Formula & Symmetry & System & measured & Method & Remark & Result \\
\hline
Cd5Cu & Cmmm, no. 65 & - & - & WC & doubtful: it includes the strain energy of another functional's geometry & formation energy from the elements 0.07 eV atom⁻¹ \\
Fe2Co2Pd3 & R3m, no. 160 & - & - & SOGGA & - & DOS near EF (about ±0.2 eV) 1.144 states/eV per atom; spin polarisation of the electronic states near the Fermi level -66.33 %; maximum spin magnetic moment on a single atom 2.792 μ_B \\
C12H8N2Te4 & P-1, no. 2 & (001) biaxial strain, ε∥ = +2%, ε⊥ = 0 & - & rVV10 & - & DOS near EF (about ±0.4 eV) 0.113 states/eV per atom; total energy per atom referenced to zero strain 1.599 meV/atom; half-trace of the in-plane stress tensor (compression negative) 0.813 GPa \\
HfFeNi6 & P4/mmm & +1% uniaxial strain along [001] & - & CHGNet 0.3.0 (machine-learned potential) & - & average volume per atom 11.9 Å³ per atom \\
Ga3AsTe3 & R3m, no. 160 & at a pressure of 6 GPa & - & PET-OMAD-S (machine-learned potential) & - & average volume per atom 21.6 Å³ per atom \\
SnZn5S3TeSe2 & Cm & - & - & HSE & - & calculated bandgap 1.80 eV \\
Ca2AuC & Cmcm, no. 63 & - & - & GGA-PBEsol & - & average volume per atom 20.3 Å³ per atom \\
ZnVPO6 & Cm, no. 8 & - & - & HSE & - & density ρ 3.737 g/cm3; average nearest-neighbor distance 1.637 Å; lattice constant b 3.547 Å; lattice parameter c 6.381 Å; conventional unit cell angle β 99.23 degrees; average distance from the P site to its 6 nearest neighbors 1.869 Å \\
PbMg2O3 & Immm, no. 71 & - & - & TM & - & electron band mass 0.30 mₑ \\
SrSnO3 & P4/mbm, no. 127 & - & SrSnO3 (Pnma): volume 13.07 Å³/atom (diffraction) & MACE-MPA-0 (machine-learned potential) & - & average volume per atom 13.7 Å³ per atom \\
Sc4BiTeSeS & P2/m, no. 10 & - & - & r²SCAN & - & density ρ 5.808 g/cm3; average nearest-neighbor distance 2.718 Å; a-axis length 6.866 Å; lattice constant b 3.944 Å; lattice parameter c 7.004 Å; conventional unit cell angle β 109.0 degrees \\
K2BaIrO4 & I-4m2, no. 119 & +2% biaxial strain parallel to (001) & - & M06-SX & - & total magnetic moment per atom 0.00 μB per atom \\
Au8Li & I4/mmm & - & - & r²SCAN & - & formation energy from the elements -0.16 eV atom⁻¹ \\
ScTiMn4 & F-43m, no. 216 & parallel spin configuration & - & GGA-PBEsol & - & average volume per atom 12.8 Å³ per atom \\
Ag2ZnSiO4 & Pc, no. 7 & +0.8% biaxial strain parallel to (001) & unstrained Ag2ZnSiO4 (Pc): volume 12.98 Å³/atom (diffraction) & PET-MAD-S 1.6 (machine-learned potential) & - & average volume per atom 13.1 Å³ per atom \\
W6Ru7 & R-3m, no. 166 & - & - & PET-OMat-S (machine-learned potential) & - & elastic constant C44 47.54 GPa; Poisson's ratio (Hill) 0.403; polycrystalline longitudinal sound velocity 4.862 km s⁻¹; polycrystalline transverse sound velocity 1.964 km s⁻¹; Debye temperature ΘD from the average sound velocity 267.6 K \\